First-principles data

Calculations on SrHfO3 [P4/mbm] (-1.5% uniaxial strain along [110]) with CHGNet 0.3.0+D3(BJ) (machine-learned potential) yield an energy relative to the unstrained cell of 2.434 meV/atom and a uniaxial stress, positive in tension of -3.749 GPa. With PBE, we obtain for mawbyite (As2Fe2H2O10Pb) (-1% (100) biaxial strain) a lattice constant a of 9.391 Å, a lattice constant b of 6.193 Å, a lattice constant c of 7.650 Å, a density of 5.182 g/cm³, a mean distance to the nearest neighbour of 1.629 Å and a shortest distance from As to its first shell of neighbours of 1.690 Å. Experimentally, As2Fe2H2O10Pb (C2/m) has a = 9.066, b = 6.286, c = 7.564 Å (X-ray structure refinement, on the paper's own axes). Experimentally, unstrained As2Fe2H2O10Pb (carminite, Cccm) has a density of 5.46 g/cm³ (X-ray cell). Calculations on Cs2Rb2S3Se3 [#8] with PET-MAD-S 1.6 (machine-learned potential) yield a formation energy of -1.0 eV per atom. Calculations on ordered Hf0.5Zr0.5O2 [#166] with PBEsol yield a formation energy of -3.5 eV per atom. Calculations on MgCN2 [R-3m] with PBEsol yield a volume of 11 Å³ per atom. Calculations on MgP2Ru [#160] (P = 2 GPa) with PBE yield a density of states within about 0.2 eV of the Fermi level of 0.851 states/eV per atom and a mean Fermi velocity of 3.434 10⁵ m/s. Calculations on Ge3Si8C [Cm] with PET-OMAD-S (machine-learned potential) yield a shear modulus (Hill average) of 40.30 GPa, a Young's modulus (Hill average) of 104.0 GPa, a Poisson's ratio (Hill average) of 0.290, a longitudinal speed of sound in a polycrystal of 6.538 km/s, a transverse speed of sound in a polycrystal of 3.554 km/s and an elastic Debye temperature of 436.9 K. With MACE-MPA-0 (machine-learned potential), we obtain for Cu2InO4Sc [#164] a formation energy of -1.9 eV per atom. Calculations on K2MgO4Pb [#216] with revPBE+D3(BJ) yield a calculated smallest direct gap of 1.347 eV. Calculations on Cl6Cs2WZr [#164] with PET-MAD-S 1.6 (machine-learned potential) yield a volume of 27 Å³ per atom. Calculations on In2PAs [P-4m2] with MACE-MPA-0+D3(BJ) (machine-learned potential) (remark: without LO-TO splitting) yield a highest zone-center phonon frequency of 301 cm⁻¹. Calculations on TiO2 [P42/nmc] (at 16 GPa) with HSE06 yield a calculated band gap of 4.0 eV. Experimentally, TiO2 (phase not stated) at ambient pressure has a band gap of 3.2 eV (bulk). With MACE-MPA-0 (machine-learned potential), we obtain for IrO5W [#38] a bulk modulus of 159 GPa. With PBE+D3(BJ), we obtain for MoS4Ta [#187] a volume of 18 Å³ per atom. With PBEsol, we obtain for Ni7Pd [#10] (+3% (001) biaxial strain) a lattice constant a of 4.436 Å, a lattice constant b of 2.592 Å, a lattice constant c of 8.099 Å, a density of 9.395 g/cm³, a mean distance to the nearest neighbour of 2.448 Å and a shortest distance from Pd to its first shell of neighbours of 2.541 Å. Calculations on Bi4NO4Br [C2/m] with PET-OMat-S+D3(BJ) (machine-learned potential) yield a volume of 18 Å³ per atom. With PBEsol, we obtain for IrPtSi2 [#31] a volume of 14 Å³ per atom. With PBE0, we obtain for AlGa2InO6 [#164] a calculated band gap of 4.6 eV. With PBEsol, we obtain for B2 MnV an elastic Debye temperature of 602.3 K. With PBE, we obtain for CuGa2 [#164] a resistivity times mean free path, ρλ (in the basal plane) of 7.112 10⁻¹⁶ Ω m² and a resistivity times mean free path, ρλ (along c) of 13.52 10⁻¹⁶ Ω m². Calculations on AlBiO6Sr2 [#225] with PBEsol yield a formation energy of -2.4 eV per atom. Calculations on hexagonal Si2Ta with r2SCAN yield a density of states within about 0.2 eV of the Fermi level of 0.327 states/eV per atom. With r2SCAN, we obtain for TaNb4N5 [P-6m2] (+2.4% biaxial strain in the (11-20) plane) a density of states within about 0.2 eV of the Fermi level of 0.054 states/eV per atom and a mean in-plane stress, positive in tension of 17.10 GPa. With MACE-MPA-0 (machine-learned potential), we obtain for BaBiPt [#187] (P = 2 GPa) a volume of 30 Å³ per atom. With LDA, we obtain for ordered HgS0.5Se0.5 [#160] (keeping the Cd2SSe lattice) a mean distance to the nearest neighbour of 2.525 Å and a mean distance from the Hg site to its 4 nearest neighbours of 2.555 Å. Calculations on C3Ge3Sn2 [#6] with PBE yield a volume of 17 Å³ per atom. Calculations on a sheet of WSeTe with LDA (remark: without LO-TO splitting) yield a highest zone-center phonon frequency of 286 cm⁻¹. With PBE, we obtain for ScMg3 [Pm-3m] a density of states within about 0.2 eV of the Fermi level of 0.915 states/eV per atom and a mean Fermi velocity of 4.306 10⁵ m/s. Calculations on HfSSe [P3m1] with LDA (remark: doubtful: it includes the strain energy of another functional's geometry) yield a formation energy of -1.5 eV per atom. Calculations on Hf3ZrO8 [P1] (+1.5% biaxial strain in the (001) plane, other dimensions held) with PBE0@PBE yield a calculated band gap of 6.7 eV. With PBEsol, we obtain for ordered Hf0.5Ti0.5N [#187] (-3% (11-20) biaxial strain) (remark: doubtful) a mean Fermi velocity of 4.482 10⁵ m/s. Calculations on Ga3AlO6 [R3] (-3% biaxial strain in the (0001) plane) with PBE yield a volume of 9 Å³ per atom.